Task: estimate the PET-MAD-S 1.6 (machine-learned potential) result for AgBiSeF₂ (#63).
Answer: atomic volume 21.6 A^3/atom

In experiments on SiP (Cmc21), the volume is 20.64 Å³/atom (293 K, diffraction).
Q: What does rev-vdW-DF2 give for SiP (P-3m1)?
A: The atomic volume is 20.5 A^3/atom.

Q: What does DFT (r2SCAN) give for AgAlTeSe (#24)?
A: The atomic volume is 27.6 A^3/atom.

Task: estimate the PET-OMAD-S (machine-learned potential) result for Y₂NBi (#129) ((110)-plane biaxial strain: -2%).
Answer: atomic volume 21.9 A^3/atom

Task: estimate the hybrid DFT (HSE06) result for AgRhCuSi (F-43m).
Answer: atomic volume 13.6 A^3/atom

Q: What does DFT (PBEsol) give for Al₄NP₂As (#38)?
A: The atomic volume is 18.0 A^3/atom.

Task: estimate the HISS result for Ti2Ni3Pd3 (C222).
Answer: atomic volume 13.1 A^3/atom

Q: What does MACE-MPA-0 (machine-learned potential) give for RbO (#71)?
A: The atomic volume is 23.1 A^3/atom.

Q: What does DFT (PBEsol) give for Ca₄N₂ClI (#166) ((112̄0)-plane biaxial strain: -1.2%)?
A: The atomic volume is 19.9 A^3/atom.

Task: estimate the DFT (PBEsol) result for ordered Sr₀.₇₅Ca₀.₂₅O (#221).
Answer: atomic volume 16.1 A^3/atom

Q: What does r²SCAN+SOC give for Ag₂HgSnTe₄ (#121)?
A: The atomic volume is 33.9 A^3/atom.

Q: What does hybrid DFT (HSE06) give for AgSn2Sb (R3m)?
A: The atomic volume is 26.9 A^3/atom.

Task: estimate the rVV10 result for La₂In₂Se₅S (#8).
Answer: atomic volume 30.8 A^3/atom

Task: estimate the DFT (LDA) result for WMoIrRh (#47).
Answer: atomic volume 14.3 A^3/atom

Task: estimate the hybrid DFT (HSE06) result for Ni₂CuAl (#123).
Answer: atomic volume 11.3 A^3/atom

Q: What does DFT (PBEsol) give for Hf₂Si (dihafnium silicide) (#140) ((001)-plane biaxial strain: +1.2%)?
A: The atomic volume is 18.5 A^3/atom.

Task: estimate the DFT (r2SCAN) result for TaNb₃As₂P₂ (#8) ((001)-plane biaxial strain: -2.4%).
Answer: atomic volume 16.3 A^3/atom

Q: What does PET-MAD-S 1.6 (machine-learned potential) give for CsIrTe2 (P63/mmc)?
A: The atomic volume is 31.1 A^3/atom.

Q: What does DFT (r2SCAN) give for Ga₄NAs₂Sb (#121)?
A: The atomic volume is 20.4 A^3/atom.

Q: What does optB88-vdW give for Y₄AsBiSb₂ (#65)?
A: The atomic volume is 29.2 A^3/atom.

Task: estimate the DFT (r2SCAN) result for Sc3O4Br (P4/mmm).
Answer: atomic volume 14.4 A^3/atom

Task: estimate the DFT (r2SCAN) result for B₂NP (#26) ((001)-plane biaxial strain: +3.6%).
Answer: atomic volume 9.3 A^3/atom

Task: estimate the DFT (r2SCAN) result for In₂Ga₅As₆Sb (#160).
Answer: atomic volume 25.2 A^3/atom

Task: estimate the rev-vdW-DF2 result for AgCuAl2Se4 (I-4).
Answer: atomic volume 23.6 A^3/atom

Q: What does hybrid DFT (HSE06) give for YAlIn₂N₄ (#111)?
A: The atomic volume is 14.6 A^3/atom.

Task: estimate the hybrid DFT (HSE06) result for AgInGa₄Te₂S₂Se₄ (#3).
Answer: atomic volume 26.8 A^3/atom

Q: What does HISS give for Hg₂Sn₂As₃Sb (#5)?
A: The atomic volume is 29.3 A^3/atom.

Task: estimate the GFN1-xTB (tight binding) result for Sn₃Ge₄C (#156).
Answer: atomic volume 23.4 A^3/atom

Q: What does DFT (LDA) give for Ti₂In (#194)?
A: The atomic volume is 17.2 A^3/atom.

Q: What does rev-vdW-DF2 give for Hf₂SnSe₆ (#164)?
A: The atomic volume is 26.0 A^3/atom.

When InSb (F-43m) is measured, the volume is 33.85 Å³/atom (diffraction).
Q: What does DFT (r2SCAN) give for indium(III) antimonide-I?
A: The atomic volume is 35.2 A^3/atom.

Q: What does SevenNet-l3i5 (machine-learned potential) give for Cs₂AuPbF₆ (#225)?
A: The atomic volume is 21.1 A^3/atom.